Computed values

With SCAN+rVV10, we obtain for β-cristobalite silicon(IV) oxide [#122] (+2.4% biaxial strain parallel to (100), zero out-of-plane strain) a computed minimum direct band gap of 6.206 eV. As measured, unstrained SiO2 (P42/mnm) has an optical gap of 8.75 eV (single crystal, 290 K, optical absorption threshold).
With WC, we obtain for intermetallic VPd [#123] a mean density of states in a window of roughly ±0.4 eV centred on E_F of 1.023 states/eV per atom.
Calculations on intermetallic RhCo₇ [#225] ((001) biaxial strain, ε = +4.5%) with PET-OMat-S (machine-learned potential) yield an E(ε) − E(0) of 24.83 meV atom⁻¹ and a direction-averaged in-plane stress σ_ip (positive for tension) of 7.069 GPa.
Calculations on intermetallic Fe₃Co₃Ni₂ [#69] with PBEsol+DMFT yield a maximum PM-phase persistent d-shell moment of 1.982 μ_B and a max. instantaneous d moment of 2.450 μ_B.
Calculations on CoAlSi [Pnma] with optPBE-vdW (remark: doubtful: it includes the strain energy of another functional's geometry) yield an E_form of -0.42 eV/atom.
With optB86b-vdW, we obtain for scandium indium telluride (Sc₂InTe) [#160] a computed band gap E_g of 0.00 eV.
With GGA-PBEsol, we obtain for niobium cobalt silicide (NbCoSi) [#216] an E_form of -0.68 eV/atom.
Calculations on palladium iron boride (PdFe₅B₂) [#71] with r²SCAN yield an aggregate compressional wave velocity V_P of 6.057 km/s, a transverse sound velocity v_t of the polycrystalline aggregate of 3.129 km/s and a θ_D from elastic constants of 472.1 K.
Calculations on PbHg₃SSe₃ [#156] ((0001) biaxial strain, ε = -3%) with vdW-DF yield an E(ε) − E(0) of 11.31 meV atom⁻¹ and a direction-averaged in-plane stress σ_ip (positive for tension) of -1.798 GPa.
With LDA, we obtain for intermetallic Ni₂AuZn [#123] a magnetic moment per atom of 0.10 Bohr magnetons per atom.
With PBEsol+SOC, we obtain for intermetallic FeCoPd₆ [#123] ((001) biaxial strain, ε = -2.25%) a magnetic moment per atom of 0.87 Bohr magnetons per atom.
With PET-OMat-S (machine-learned potential), we obtain for yttrium hafnium zirconium oxide (Y₄HfZr₃O₁₄) [#166] (+3% biaxial strain parallel to (0001), zero out-of-plane strain) an E(ε) − E(0) of 26.08 meV atom⁻¹ and a direction-averaged in-plane stress σ_ip (positive for tension) of 9.750 GPa.
With HSE06, we obtain for UCo3 [R-3m] (+3% biaxial strain in the (0001) plane) a mean density of states in a window of roughly ±0.4 eV centred on E_F of 0.800 states/eV per atom.
Calculations on intermetallic MnPt₂ [#12] with r²SCAN yield a mean density of states in a window of roughly ±0.2 eV centred on E_F of 0.592 states/eV per atom and a maximum site-projected spin moment of 4.056 μ_B.
Calculations on SrCd2As2 [P-3m1] with LDA yield an elastic modulus C33 of 94.32 GPa, an elastic modulus C44 of 27.12 GPa, a polycrystalline Poisson's ratio ν (Hill average) of 0.275, an aggregate compressional wave velocity V_P of 4.027 km/s, a transverse sound velocity v_t of the polycrystalline aggregate of 2.245 km/s and a θ_D from elastic constants of 257.2 K.
With HSE06, we obtain for m-zirconium oxide ([010], [100] shear strain component = +3%) a computed minimum direct band gap of 5.343 eV, an E(ε) − E(0) of 4.338 meV atom⁻¹ and a stress in shear of 3.939 GPa. As measured, unstrained ZrO2 (monoclinic, P21/c) has a smallest direct gap of 5.3 eV (electron energy loss spectroscopy).
Calculations on TaTi3Co12 [Immm] with r²SCAN (remark: doubtful) yield a longest Ti–X distance (X = first-shell neighbor) of 2.605 Å.
Calculations on CuCoBr2I2 [P1] with GGA-PBEsol yield a mean atomic volume of 29.8 A^3/atom.
With optB88-vdW, we obtain for Sr₂CuSb₂O₈ [#12] an E_form of -1.78 eV/atom.
Calculations on AgInTe2 [I-42d] (+0.5% biaxial strain in the (100) plane) with HSEsol yield a computed band gap E_g of 0.87 eV. Experimentally, unstrained AgInTe2 (chalcopyrite, I-42d) has a band gap of 0.96 eV.
With LDA, we obtain for SrPd₂AsP₃ [#44] ((010) biaxial strain, ε = -0.8%) a mean atomic volume of 19.4 A^3/atom.
With LDA, we obtain for PtNO₂F₆ [#65] a magnetic moment per atom of 0.08 Bohr magnetons per atom.
Calculations on intermetallic Y₃Mn₂In₃ [#189] with SevenNet-l3i5 (machine-learned potential) (remark: doubtful: it relaxed to a cell whose proportions differ from the given one's by over 8%) yield a mean atomic volume of 24.1 A^3/atom.
Calculations on aluminum selenide (AlSe₂) [#1] with r²SCAN yield a mean atomic volume of 25.7 A^3/atom.